HfZrWC in P-6m2; r²SCAN; atomic volume 16.4 Å3/atom
WMoS2Se2 in P3m1, #156, +2.4% (0001) biaxial strain, out-of-plane dimension fixed; PBE+D3(BJ); calculated E_gap 0.52 eV; vs experiment: WMoS2Se2 (alloy, P63/mmc): optical gap 1.74 eV (nanostructure, UV-Vis absorbance)
MgFeO3 in R-3, #148, under biaxial strain of +1.5% in the (0001) plane; PBE; lattice parameter a 5.029 angstrom; unit cell dimension c 13.55 angstrom; mass per unit volume 4.303 g/cm3; ⟨dNN⟩ 1.934 angstrom; smallest first-neighbour distance of oxygen 1.907 angstrom; maximum first-shell bond length around oxygen 2.205 angstrom
In6PNAs2Sb2 in Cm, +2.4% shear strain between [100] and [010]; PET-OMat-S (machine-learned potential); strain energy 1.477 meV per atom; shear stress 0.710 GPa